PBE+D3(BJ) gives a sheet of Ga4Te3Se (remark: doubtful) a VBM depth below vacuum of 5.4 eV. DFT-PBEsol gives half-Heusler ErNiSb (No. 216) a unit cell dimension a of 6.257 Å, a theoretical density of 9.428 g cm⁻³, a mean nearest-neighbor separation of 2.709 Å and an average distance between Er and its 4 nearest neighbours of 2.709 Å. Measurements on ErNiSb (F-43m) find a = 6.271 Å (diffraction). DFT-PBEsol gives the ordered CdSe₀.₅Te₀.₅(112̄0) surface (No. 156) (d_slab = 8.9 Å) a surface formation energy of 0.2 J m-2. HSE06@PBE gives the (010) surface of TaNbO5 (P21/m) (7.7 Å film) a computed minimum direct band gap of 5.036 eV. PBE+D3(BJ) predicts that the (11-20) surface of RbLiO (P63/mmc) (6.8 Å film) has an electron affinity of 1.0 eV. HSE06@PBE gives the Ag₃SnP₇(010) surface (No. 11) (d_slab = 16.5 Å) a computed energy gap of 0.6 eV. DFT-PBE gives the B1 SrTe(110) surface (d_slab = 11.9 Å) an electron affinity of 2.6 eV. In the lab, SrTe (Fm-3m) shows an electron affinity of 2.4 eV (temperature dependence of conductivity and thermionic emission). DFT-PBE predicts that an Al_Si center (site 1 of 2) in ScSi₂TaO₈ (No. 119) (Al doping level: 16.7%) (remark: doubtful: the moment doesn't fit the electron count, so bands are partly filled on this k-mesh) has a cell spin magnetic moment of 0.777 Bohr magnetons and a maximum site-projected spin moment of 0.105 Bohr magnetons. DFT-PBEsol predicts that a Ga_In× center (site 2 of 2) in InGaAlSb₃ (No. 1) (24-atom supercell) has a computed gap between the highest occupied and lowest unoccupied levels of 0.068 eV. DFT (r2SCAN) gives MgCNi₃ (No. 166) (remark: doubtful) a D(E) averaged from about 0.4 eV below to about 0.4 eV above EF of 0.654 states/eV per atom. optB88-vdW predicts that the (100) surface of Ga2AlSb3 (Imm2) (4.3 Å film) (remark: doubtful: it includes the strain energy of another functional's geometry) has a surface formation energy of 0.5 J m-2. DFT (r2SCAN) predicts that a Va_In× center (next to 4 Sb) in ordered InP₀.₂₅Sb₀.₇₅ (No. 25) (32-atom cell, μi = μi(pure element)) (remark: doubtful) has an E_f of 2.5 eV.